Task: estimate the revPBE result for a 2D slab of GeS (biaxially strained in plane by +1.2%).
Answer: computed E_g (direct) 2.068 eV

Task: estimate the SevenNet-l3i5 (machine-learned potential) result for CoZnO2 (R-3m) (initial space group C2/m).
Answer: cell volume per atom 10.1 Å³/atom

Task: estimate the rigid-ion Morse (force field) result for rutile TiO2 (P42/mnm) ((110) plane strained biaxially by +1.2%).
Answer: E_strained − E_unstrained 4.710 meV/atom and average in-plane stress (tensile positive) 5.875 GPa

Task: estimate the PBE result for Ba2Ag2PBi (P-6m2) (remark: doubtful).
Answer: N(E) within ~0.2 eV of E_F 0.088 states/eV per atom

Q: What does LDA give for rock-salt LaP (Fm-3m) (remark: doubtful)?
A: The N(E) within ~0.2 eV of E_F is 0.104 states/eV per atom.

Q: What does PBEsol give for CaCdCo4O8 (F-43m) (remark: doubtful)?
A: The hole conductivity effective mass (directional harmonic mean) is 5.100 m_e.

Q: What does r2SCAN give for VNi4ZnO8 (F-43m)?
A: The magnetic moment is 0.50 μB per atom.

Q: What does PBEsol give for W3Sb7 (Im-3m)?
A: The ΔE_f is 0.14 eV/atom.

Q: What does PBE give for WSe3 (Pm-3m)?
A: The lowest zone-centre optic mode frequency (negative when imaginary) is -54.37 cm-1.

Q: What does PET-MAD-S 1.6 (machine-learned potential) give for NbW4MoC6 (P-6m2)?
A: The ΔE_f is -0.26 eV/atom.

Task: estimate the PBE result for AgInCuSn (Pm) (at p = 2 GPa).
Answer: N(E) within ~0.2 eV of E_F 0.352 states/eV per atom

Task: estimate the PBEsol result for hcp Ir (P63/mmc).
Answer: cell volume per atom 14.1 Å³/atom
As measured, Ir (Fm-3m) has a volume of 14.15 Å³/atom (diffraction).